Computed values

wurtzite AlP, P = 0.5 GPa by r2SCAN+D3(BJ) (remark: without LO-TO splitting) -> highest zone-center phonon 448 cm-1
CoCuAl3 [P3m1] by PET-OMat-S (machine-learned potential) (remark: without LO-TO splitting) -> highest zone-center phonon 369 cm-1
Pd3PtNi8 [C2/m] by MACE-MPA-0 (machine-learned potential) (remark: without LO-TO splitting) -> highest zone-center phonon 251 cm-1
Mg2Cd2SeTe3 [Fmm2], under biaxial strain of +2.4% in the (001) plane by PBEsol (remark: without LO-TO splitting) -> highest zone-center phonon 263 cm-1
Al2O3 [Pnnm], P = 8 GPa by PBE (remark: without LO-TO splitting) -> highest zone-center phonon 1179 cm-1 [experimental value: Al2O3 (corundum, R-3c) at ambient pressure: highest zone-centre phonon 751 cm⁻¹ (ceramic, Raman backscattering)]
InAlPAs [P3m1], uniaxial strain ∥ [11-20]: +3% by PBE (remark: without LO-TO splitting) -> highest zone-center phonon 361 cm-1
cubic ZnS by PBE+D3(BJ) (remark: without LO-TO splitting) -> highest zone-center phonon 277 cm-1 [experimental value: highest zone-centre phonon 277 cm⁻¹ (Raman scattering at room temperature)]
FeIrNi2 [Fm-3m] by MACE-MPA-0 (machine-learned potential) (remark: without LO-TO splitting) -> highest zone-center phonon 191 cm-1
Cu2WS4 [P-42m], +1.5% biaxial strain in the (001) plane by PBE+D3(BJ) (remark: without LO-TO splitting) -> highest zone-center phonon 448 cm-1
TiC3O8 [C2] by SevenNet-l3i5+D3(BJ) (machine-learned potential) (remark: without LO-TO splitting) -> highest zone-center phonon 1175 cm-1
PdNiSi2 [Pmn21] by PET-OMat-S (machine-learned potential) (remark: without LO-TO splitting) -> highest zone-center phonon 415 cm-1
MgZn2O3 [Imm2], +2.4% strain along the [001] axis, no transverse cell relaxation by PBEsol (remark: without LO-TO splitting) -> highest zone-center phonon 514 cm-1
Ge3Si [P63mc], +4.5% shear, axes [0001] and [1-100] by Tersoff (force field) (remark: without LO-TO splitting) -> highest zone-center phonon 436 cm-1
IrCu2 [I4/mmm] by PBE (remark: without LO-TO splitting) -> highest zone-center phonon 226 cm-1
GeSi2 [I-4m2], -0.5% biaxial strain in the (001) plane by MACE-MPA-0 (machine-learned potential) (remark: without LO-TO splitting) -> highest zone-center phonon 396 cm-1
Ta4O5S5 [P-1] by SevenNet-0 (machine-learned potential) (remark: without LO-TO splitting) -> highest zone-center phonon 804 cm-1